[PBE] w-BN: volume = 6.0 Å³ per atom [experiment: BN (F-43m): volume 5.91 Å³/atom (diffraction)]
[GFN1-xTB (tight binding)] MoTi₅C₆ [C2/m, monoclinic]: volume = 9.8 Å³ per atom
[PBEsol] ordered Cd₀.₅Zn₀.₅O [Cm, monoclinic], (001) biaxial strain, ε = -2%: volume = 13.5 Å³ per atom
[PBE] PdNiGeSi [Pmc21]: volume = 14.4 Å³ per atom
[vdW-DF-cx] Hf₂PbSrO₆ [P4/mmm, tetragonal]: volume = 14.0 Å³ per atom
[r2SCAN+rVV10] MoFe₇ [P6̄m2, hexagonal], pressurized to 4 GPa: volume = 10.4 Å³ per atom
[RPBE] Ag4GeCS6 [Cm]: volume = 26.6 Å³ per atom
[PBEsol] VTi₂ZrSi₄ [Pmmm, orthorhombic]: volume = 14.6 Å³ per atom
[MACE-MPA-0 (machine-learned potential)] SbPt₇ [Fm3̄m, cubic]: volume = 16.3 Å³ per atom
[r2SCAN] TlSe-type InTlSe₂: volume = 28.9 Å³ per atom [experiment: volume 27.90 Å³/atom (diffraction)]
[PET-MAD-S 1.6 (machine-learned potential)] α-quartz-type GaAsO₄, (101̄0) biaxial strain, ε = +1.6%: volume = 14.0 Å³ per atom [experiment: unstrained GaAsO4 (P3121): volume 13.63 Å³/atom (293 K, diffraction)]
[PET-MAD-S 1.6 (machine-learned potential)] Ca₂SrF₆ [I4/mmm, tetragonal], (001) biaxial strain, ε = +2%: volume = 14.8 Å³ per atom